Computed values

Within DFT (PBEsol), SnGeSi₂O₈ (space group Cmm2) ((001) biaxial strain, ε = -3%) is found to have an average volume per atom of 9 Å^3/atom. PbZnCu₂S₄ (space group Pmn2₁) was studied in DFT (PBEsol), where its average volume per atom equals 20 Å^3/atom. CoRuSi2 (space group P4mm) (at 3 GPa) was studied in DFT (PBE), where its average volume per atom equals 12 Å^3/atom. Within SevenNet-l3i5 (machine-learned potential), Zr₃Ge₃N₈ (space group C2) ((100) biaxial strain, ε = +0.5%) is found to have an average volume per atom of 13 Å^3/atom. In experiments on CuTi (P4/mmm), the volume is 14.08 Å³/atom (diffraction). CuTi (space group P-6m2) was studied in MACE-MPA-0 (machine-learned potential), where its average volume per atom equals 15 Å^3/atom. Within MACE-MPA-0 (machine-learned potential), YLuTa2O8 (space group C2) (+1.2% biaxial strain in the (001) plane) is found to have an average volume per atom of 12 Å^3/atom. Within DFT-LDA, Ge₉Si (space group R3m) ((0001) biaxial strain, ε = -3.6%) is found to have an average volume per atom of 20 Å^3/atom. Li4NiHg2Sn (space group R3m) (-0.8% uniaxial strain along [0001]) was studied in DFT (PBEsol), where its average volume per atom equals 16 Å^3/atom. Measurements on ZnMn3N (Pm-3m) find a volume of 11.88 Å³/atom (diffraction). Within PET-OMat-S (machine-learned potential), ZnMn₃N (space group Pm-3m) is found to have an average volume per atom of 11 Å^3/atom. Within r²SCAN+D3(BJ), Ga₃PAs₂ (space group Imm2) is found to have an average volume per atom of 22 Å^3/atom. In experiments on unstrained ZrGeTe (P4/nmm), the volume is 21.42 Å³/atom (diffraction). Within PET-OMat-S+D3(BJ) (machine-learned potential), ZrGeTe (space group P4/nmm) (-1.2% strain applied along the [001] axis) is found to have an average volume per atom of 21 Å^3/atom. Within CHGNet 0.3.0+D3(BJ) (machine-learned potential), Li₅Cl₄Br (space group Immm) ((010) biaxial strain, ε = +2.4%) is found to have an average volume per atom of 17 Å^3/atom. Within PET-OMat-S (machine-learned potential), Al₂Cd₄AgIr (space group R3m) (at a pressure of 10 GPa) is found to have an average volume per atom of 18 Å^3/atom. Within SevenNet-0 (machine-learned potential), Ge₂SSe (space group R-3m) is found to have an average volume per atom of 22 Å^3/atom. In experiments on ThLi2N2 (P-3) at ambient pressure, the volume is 13.11 Å³/atom (diffraction). Within MACE-MPA-0 (machine-learned potential), ThLi₂N₂ (space group P-3) (at a pressure of 6 GPa) is found to have an average volume per atom of 12 Å^3/atom. Ga₄InN₅ (space group R3m) ((0001) biaxial strain, ε = +1.5%) was studied in DFT-LDA, where its average volume per atom equals 12 Å^3/atom. ScZrGa2 (space group Pmmm) (-2% biaxial strain in the (001) plane) was studied in MACE-MPA-0 (machine-learned potential), where its average volume per atom equals 19 Å^3/atom. Within DFT-LDA, NiFeB₂ (space group Pmc2₁) is found to have an average volume per atom of 8 Å^3/atom. When unstrained CdGeP2 (I-42d) is measured, the volume is 22.15 Å³/atom (diffraction). chalcopyrite CdGeP₂ (-1.5% strain applied along the [100] axis) was studied in DFT (r2SCAN), where its average volume per atom equals 22 Å^3/atom. When Na3As (P63/mmc) is measured, the volume is 25.17 Å³/atom (diffraction). Within optB86b-vdW, Na3As (space group P63/mmc) is found to have an average volume per atom of 25 Å^3/atom. As measured, GeS (Pnma) at ambient pressure has a volume of 20.48 Å³/atom (diffraction). Within MACE-MPA-0 (machine-learned potential), GeS (space group P6₃mc) (at a pressure of 2 GPa) is found to have an average volume per atom of 24 Å^3/atom. As measured, Ge (Fd-3m) has a volume of 22.63 Å³/atom (diffraction). Within DFT (PBE), simple cubic Ge (space group Pm-3m) is found to have an average volume per atom of 20 Å^3/atom. SnFeMo (space group P6₃/mmc) ((0001) biaxial strain, ε = -1%) was studied in DFT (PBEsol), where its average volume per atom equals 15 Å^3/atom. Within DFT (PBE), ZrHfN₂ (space group P-6m2) is found to have an average volume per atom of 12 Å^3/atom. In experiments on unstrained SnMn2W (Fm-3m), the volume is 15.75 Å³/atom (diffraction). SnMn₂W (space group Fm-3m) ((001) biaxial strain, ε = +3.6%) was studied in DFT (r2SCAN), where its average volume per atom equals 15 Å^3/atom. Within PBEsol+D3, PbCa₃F₈ (space group Pm-3m) is found to have an average volume per atom of 14 Å^3/atom. NiCo₂Fe₃ (space group P4/mmm) was studied in DFT (PBEsol), where its average volume per atom equals 11 Å^3/atom. Within PW91, MoSiC₂ (space group P6₃mc) is found to have an average volume per atom of 12 Å^3/atom. When Zr3GeO8 (I-42m) is measured, the volume is 10.91 Å³/atom (diffraction). Within rigid-ion Morse (force field), Zr₃GeO₈ (space group P-4m2) (remark: doubtful) is found to have an average volume per atom of 11 Å^3/atom. Within MACE-MPA-0+D3(BJ) (machine-learned potential), Mo2Se3Te (space group Imm2) (-3% biaxial strain in the (010) plane) is found to have an average volume per atom of 21 Å^3/atom. In the lab, TiN (Fm-3m) shows a volume of 9.51 Å³/atom (diffraction). Within DFT (r2SCAN), TiN is found to have an average volume per atom of 10 Å^3/atom. Si₅Ge₄Sn (space group R3m) ((0001) biaxial strain, ε = +1.6%) was studied in GFN1-xTB (tight binding), where its average volume per atom equals 24 Å^3/atom.